According to PBE, higher manganese silicide Mn$_{15}$Si$_{26}$ has a net moment of 0.0 μB/atom.
At the optB86b-vdW level, molybdenum(II) iodide in Cmce shows a net moment of 0.0 μB/atom.
Experiment gives CdCr2Se4 (Fd-3m) a saturation moment per atom of 0.771 μB (spinel, 4 K). According to LDA, cadmium selenochromite spinel has a net moment of 0.9 μB/atom.
According to MS2, chromium monoboride in Cmcm (remark: in its own antiferromagnetic order) has a net moment of 0.0 μB/atom.
According to rVV10, Pt$_{3}$Tm in Pm$\bar{3}$m (remark: 4f moments left out) has a net moment of 0.0 μB/atom.
At the optB88-vdW level, CoLuC$_{2}$ in Amm2 shows a net moment of 0.0 μB/atom.
According to B3LYP, cerium(III) vanadate in I4$_{1}$/amd (remark: in its own antiferromagnetic order) has a net moment of 0.0 μB/atom.
According to r2SCAN+D3, YCo3B2 in P6/mmm (remark: in its own antiferromagnetic order) has a net moment of 0.0 μB/atom.
According to r2SCANh, cupric sulfate in Pnma (remark: in its own antiferromagnetic order) has a net moment of 0.0 μB/atom.
According to optB88-vdW, InGdBa$_{2}$Te$_{5}$ in Cmc2$_{1}$ (remark: in its own antiferromagnetic order) has a net moment of 0.0 μB/atom.
According to LAK, CrF2 in P21/c has a net moment of 1.3 μB/atom.
At the BEEF-vdW level, B2 CoHf shows a net moment of 0.5 μB/atom.
At the B3LYP level, fluorite terbium(IV) oxide (4f electrons treated as valence) (remark: in its own antiferromagnetic order) shows a net moment of 0.0 μB/atom.
As measured, Rh2Gd (Fd-3m) has a net moment of 2.33 μB/atom (roughly, by magnetic measurements). At the BLYP level, C15 Rh$_{2}$Gd shows a net moment of 2.3 μB/atom.
At the PBE level, TiB in Pnma shows a net moment of 0.0 μB/atom.
According to MS2, tolbachite (CuCl2) in C2/m (remark: in its own antiferromagnetic order) has a net moment of 0.0 μB/atom.
At the PBE level, manganese(II) aluminate spinel in Fd$\bar{3}$m (remark: in its own antiferromagnetic order) shows a net moment of 0.0 μB/atom.
At the optB86b-vdW level, CuCrO2 in R-3m (remark: in its own antiferromagnetic order) shows a net moment of 0.0 μB/atom.
At the rVV10 level, uranous oxide in Fm$\bar{3}$m (remark: in its own antiferromagnetic order) shows a net moment of 0.0 μB/atom.
According to r2SCAN0, crednerite (MnCuO$_{2}$) (remark: in its own antiferromagnetic order) has a net moment of 0.0 μB/atom.
At the revPBE level, alpha-cerium dicarbide shows a net moment of 0.0 μB/atom.
At the r2SCANh level, ZnEu$_{2}$Ge$_{2}$OS$_{6}$ in P$\bar{4}$2$_{1}$m shows a net moment of 1.2 μB/atom.
At the r2SCAN+rVV10 level, Ni3S4 in Fd-3m shows a net moment of 0.0 μB/atom.
At the RPBE level, TmNi2B2C in I4/mmm (remark: 4f moments left out) shows a net moment of 0.0 μB/atom.